Simulation summary

At the PBEsol+D3(BJ) level, trigonal selenium in P3_221 (+1.6% biaxial strain in the (10-10) plane) shows an atomic volume of 22.6 Å³/atom. Experimentally, unstrained Se (P3121) has a volume of 27.26 Å³/atom (diffraction).
According to PBE, Mg6Zn2PN in P4/mmm has a formation energy from the elements of -0.10 eV per atom.
At the PET-OMat-S (machine-learned potential) level, HfNbO4 in R-3m (-3% biaxial strain in the (0001) plane) shows an atomic volume of 10.5 Å³/atom.
According to HSE06@PBE, a 2D slab of zirconium disulfide has an electron affinity χ of 4.83 eV.
At the MACE-MPA-0 (machine-learned potential) level, CdZnAl4O8 in F-43m (+1.5% uniaxial strain along [110]) shows an elastic strain energy of 1.447 meV/atom and a uniaxial stress (tension positive) of 3.009 GPa.
At the PBE level, cubic antiperovskite Cu3PdN (+3% biaxial strain in the (110) plane, other dimensions held) shows a D(E) averaged from about 0.2 eV below to about 0.2 eV above EF of 0.123 states/eV per atom, an elastic strain energy of 21.10 meV/atom and an average in-plane stress (tensile positive) of 9.052 GPa.
At the PBE level, Ti2IrPtSi4 in Pm (+0.5% uniaxial strain along [010]) shows a longest Ti–neighbour distance in the first coordination sphere of 2.797 Å and a strain averaged over the two transverse directions of -0.169 %.
At the r2SCAN level, TiMoCo2 in Fm-3m shows a net spin moment of 0.94 μB per atom.
At the EAM (force field) level, MoCo2 in Fd-3m (+2.4% biaxial strain in the (001) plane, other dimensions held) shows an elastic strain energy of 17.66 meV/atom and an average in-plane stress (tensile positive) of 8.696 GPa.
According to PBEsol, TiTaN2 in P4/mmm (+1% biaxial strain in the (001) plane) (remark: doubtful) has an elastic strain energy of 4.486 meV/atom.
At the PBE level, Ba2PbTiO6 in Fm-3m shows a bulk modulus K of 131 GPa.
According to PBE, Hf2ZrCN2 in I4/mmm (-1.6% biaxial strain in the (001) plane) has an out-of-plane strain ε⊥ for the (001) orientation of 0.705 %.
At the PBE+U level, CsMnNiF5 in C2/c shows an atomic volume of 16.2 Å³/atom.
According to PBEsol+D3, LaAgO2 in P-6m2 (-1.5% biaxial strain in the (0001) plane) (remark: doubtful: it includes the strain energy of another functional's geometry) has an elastic strain energy of -8.339 meV/atom.
At the PBEsol level, In3GaAl2As6 in P3m1 (on the lattice of In3GaAl2P6) shows a mean nearest-neighbour (NN) spacing of 2.433 Å and a mean bond length between the As site and its 4 nearest neighbours of 2.458 Å.
According to r2SCAN+D3(BJ)-ATM, ZrSiC2 in P3m1 (remark: doubtful: it includes the strain energy of another functional's geometry) has a formation energy from the elements of -0.14 eV per atom.
According to PET-MAD-S 1.6 (machine-learned potential), NbMoCu6 in P-6m2 has a wavenumber of the lowest-lying optical phonon at the Brillouin zone centre (negative if imaginary) of 58.29 1/cm.
At the MACE-MPA-0 (machine-learned potential) level, In2AlN2As in Pm (-1.6% biaxial strain in the (010) plane) shows an elastic strain energy of 4.481 meV/atom and an average in-plane stress (tensile positive) of -2.615 GPa.
At the WC level, Fe2CoNi2 in I4mm (remark: doubtful: it includes the strain energy of another functional's geometry) shows a formation energy from the elements of 0.01 eV per atom.
According to AM05, HfV in P-6m2 (at 10 GPa) has a D(E) averaged from about 0.2 eV below to about 0.2 eV above EF of 1.437 states/eV per atom, a Fermi-surface average of vF of 2.403 10⁵ m/s, a spin polarisation near the Fermi level of 27.04 % and a maximum site-projected spin moment of 0.776 μB.
At the r2SCAN level, MgTaNbO6 in P-42_1m (+1.5% biaxial strain in the (100) plane) shows a hole effective mass mh* harmonically averaged over directions of 2.002 m_0.
At the PBE level, BaSrHf2S6 in P-6m2 (remark: doubtful: the gap is so narrow that the bands may be crossed or inverted) shows a calculated bandgap of 0.10 eV.
According to revTPSS, β-magnesium arsenide has a hole effective mass mh* harmonically averaged over directions of 0.195 m_0.
According to PBEsol, a sheet of AlNbAs2Br2 (-0.8% biaxial strain in its plane) (remark: doubtful) has an electron affinity χ of 4.88 eV.